Computed values

## ordered In0.75Ga0.25Sb(010) surface (space group Cm), film 6.9 angstroms in thickness
PET-MAD-S 1.6 (machine-learned potential) results
surface energy: 0.50 J/m^2

## ordered Sn0.5Ge0.5Te(010) surface (space group Cm), film 8.6 angstroms in thickness
PET-MAD-S 1.6 (machine-learned potential) results
remark: doubtful
surface energy: 0.23 J/m^2

## K6Au2Si3Ge5 (space group Pm)
PET-MAD-S 1.6 (machine-learned potential) results
Hill shear modulus: 11.97 GPa
VRH Young's modulus: 30.48 GPa
frequency of the highest optical mode at Γ in the computed cell: 379.6 cm^-1
alloy formation enthalpy from the Pmmn parent compounds K3AuGe4 and K3AuSi4: 6.779 meV atom⁻¹
Poisson's ratio (Voigt–Reuss–Hill average): 0.273
aggregate compressional wave velocity V_P: 3.204 km s⁻¹

## Zr4Ti2NbMoSi8 (space group Cm)
DFT-PBEsol results
remark: doubtful: it includes the strain energy of another functional's geometry
alloy formation enthalpy from the Pm parent compounds Zr2TiMoSi4 and Zr2TiNbSi4: 0.623 meV atom⁻¹

## rammelsbergite (NiAs2) (space group Pnnm), (100) slab, film 9.3 angstroms in thickness
DFT (LDA) results
workfunction: 4.98 eV

## BeGeAs2 (space group R3m)
rev-vdW-DF2 results
density of states N(E) averaged over approximately E_F ± 0.2 eV: 0.053 states/eV per atom

## CoFe(010) surface (space group Cmmm), film 6.0 angstroms in thickness
PW91 results
density of states N(E) averaged over approximately E_F ± 0.2 eV: 0.896 states/eV per atom
spin polarization P close to the Fermi level: -56.55 %
highest spin magnetic moment among all atomic sites: 2.688 Bohr magnetons

## beta-InSe
r²SCAN+D3(BJ) results
theoretical lowest direct band-gap energy E_dir: 0.743 eV
measured: band gap = 1.28 eV

## Ga3Al4As7 (space group Cm), zinc on the gallium site (ZnGa) (site 2 of 3), substitution level 1/9
DFT-PBE results
remark: doubtful
substitutional energy: 0.75 eV

## Ga5AlN6(10-10) surface (space group P31m), film 14.4 angstroms in thickness
PBEsol+D3 results
remark: doubtful: it includes the strain energy of another functional's geometry
surface energy: 2.15 J/m^2

## ordered Sb2Se0.5Te2.5 (space group P1), neutral selenium-on-antimony antisite (SeSb) (site 1 of 4), supercell size: 30 atoms, reference: pure elements
DFT-PBE results
formation energy: 1.15 eV

## Hf2GaSb3 (space group P-4m2), zinc on the gallium site (ZnGa), substitution level 1/4
DFT-PBEsol results
density of states N(E) averaged over approximately E_F ± 0.4 eV: 0.392 states/eV per atom

## InGa2Al2N5 (space group Cm)
DFT-PBEsol results
remark: doubtful: it relaxed to a cell whose proportions differ from the given one's by over 8%
theoretical largest eigenvalue gap in the neighborhood of the Fermi level: 0.964 eV
theoretical electronic gap between occupied and empty levels: 0.964 eV

## Li2AuGa (space group F-43m), aluminum on the gallium site (AlGa), substitution level 1/8
DFT-r2SCAN results
cell parameter a: 6.159 Å
average of the 8 shortest interatomic distances from the doping site: 2.664 Å
relative change in volume per atom: -0.161 %

## Bi5SbTe5Se (space group P3m1)
DFT (LDA) results
average volume per atom: 32.0 Å³ per atom

## YAlO3, film with its surfaces parallel to the (11-20) planes, approximately 11 Å thick, indexed in the unit cell of the ordered structure
revTPSS results
theoretical lowest direct band-gap energy E_dir: 4.181 eV